Simulation summary

Within GGA-PBEsol, SrY2O4 (strontium yttrium oxide) (space group No. 227) is found to have a direction-averaged hole mass mh (harmonic mean) of 1.489 mₑ, a Hill shear modulus of 41.00 GPa, an E_VRH of 110.2 GPa, an elastic stiffness c11 of 150.8 GPa, an elastic stiffness c12 of 100.6 GPa and an elastic stiffness c44 of 56.95 GPa. In the lab, SrY2O4 (CaFe2O4 type, orthorhombic, Pnma) shows a Young's modulus of 162 GPa (ceramic, 298 K, about 99% dense, ultrasonic pulse-echo). In the lab, SrY2O4 (Pnma) shows a shear modulus of 64 GPa (polycrystal, 99% dense, ultrasonic pulse-echo).
Within r2SCAN+rVV10, SrBi2O6 (strontium bismuth oxide) (space group No. 162) is found to have a direction-averaged hole mass mh (harmonic mean) of 3.757 mₑ.
Within GGA-PBEsol, CuAgZnBr4 (copper silver zinc bromide) (space group No. 16) is found to have a direction-averaged hole mass mh (harmonic mean) of 0.925 mₑ, a Hill shear modulus of 6.94 GPa, an E_VRH of 18.82 GPa, a max. Γ phonon freq. (computed cell) of 211.4 cm-1, a mixing energy relative to Cu2ZnBr4 and Ag2ZnBr4 in the P-42m structure of 3.106 meV/atom and a polycrystalline Poisson's ratio ν (Hill average) of 0.356.
CsSrSb (cesium strontium antimonide) (space group No. 129) was studied in AK13, where its direction-averaged hole mass mh (harmonic mean) equals 1.900 mₑ.
Within HLE16, KSnH (space group P21/m) is found to have a direction-averaged hole mass mh (harmonic mean) of 0.931 mₑ.
Ga5P2As3 (space group No. 44) was studied in GGA-PBEsol, where its direction-averaged hole mass mh (harmonic mean) equals 0.136 mₑ.
YGaF6 (yttrium gallium fluoride) (space group No. 225) was studied in BLYP (remark: doubtful), where its direction-averaged hole mass mh (harmonic mean) equals 3.663 mₑ.
GaTaO4 (gallium tantalum oxide) (space group No. 60) was studied in r²SCAN, where its direction-averaged hole mass mh (harmonic mean) equals 1.680 mₑ.
TlCdF2Br (space group P4mm) was studied in rev-vdW-DF2, where its direction-averaged hole mass mh (harmonic mean) equals 1.676 mₑ.
Ta2WMoO11 (tantalum tungsten molybdenum oxide) (space group No. 160) was studied in rVV10 (remark: doubtful), where its direction-averaged hole mass mh (harmonic mean) equals 2.314 mₑ.
BiSbSeTe2 (space group P2/m) was studied in r2SCAN+D3(BJ), where its direction-averaged hole mass mh (harmonic mean) equals 0.134 mₑ and its mixing energy relative to Sb2SeTe2 and Bi2SeTe2 in the R-3m structure equals 2.429 meV/atom.
Within r²SCAN, Mg2Cd2HgTe5 (magnesium cadmium mercury telluride) (space group No. 44) is found to have a direction-averaged hole mass mh (harmonic mean) of 0.283 mₑ.
Within DFT-LDA, H2HgNBr (space group No. 51) is found to have a direction-averaged hole mass mh (harmonic mean) of 0.711 mₑ, a Hill shear modulus of 12.74 GPa, an E_VRH of 35.08 GPa, a max. Γ phonon freq. (computed cell) of 3147 cm-1, a polycrystalline Poisson's ratio ν (Hill average) of 0.377 and a longitudinal sound speed in the polycrystalline material of 3.140 km s⁻¹.
Within r2SCAN+rVV10, a two-dimensional (2D) nanosheet of GaIn7Se5S3 (space group No. 6) (1L) is found to have a direction-averaged hole mass mh (harmonic mean) of 4.152 mₑ.
CdHfN2 (space group P3m1) was studied in GGA-PBEsol, where its direction-averaged hole mass mh (harmonic mean) equals 0.354 mₑ.
Within PBEsol+D3, B6P (space group No. 166) is found to have a direction-averaged hole mass mh (harmonic mean) of 0.721 mₑ.
CoCs2S2F (space group No. 164) was studied in r²SCAN (remark: doubtful), where its direction-averaged hole mass mh (harmonic mean) equals 2.558 mₑ.
Within optB88-vdW, Ta2BaSe3S3 (space group No. 8) is found to have a direction-averaged hole mass mh (harmonic mean) of 0.823 mₑ.
Within HSE, MgZn3SeTe3 (space group Pmm2) (remark: doubtful) is found to have a direction-averaged hole mass mh (harmonic mean) of 0.411 mₑ.
Within r2SCAN+rVV10, HfS2 (hafnium sulfide) (space group No. 166) is found to have a direction-averaged hole mass mh (harmonic mean) of 0.798 mₑ.
Within HSE, Ba6TiO8 (barium titanium oxide) (space group No. 225) (remark: doubtful: two programs disagree under PBEsol) is found to have a direction-averaged hole mass mh (harmonic mean) of 1.044 mₑ.
A sheet of In3GaSe4 (space group Cm) (2 layers) was studied in TASK, where its direction-averaged hole mass mh (harmonic mean) equals 5.612 mₑ.
Within GGA-PBEsol, Fr2Sb2As (space group Fmmm) (remark: doubtful: the gap is so narrow that the bands may be inverted) is found to have a direction-averaged hole mass mh (harmonic mean) of 0.391 mₑ.
LiNa3H12Si8O24 (space group No. 1) was studied in r2SCAN+D3(BJ) (remark: doubtful), where its direction-averaged hole mass mh (harmonic mean) equals 9.179 mₑ.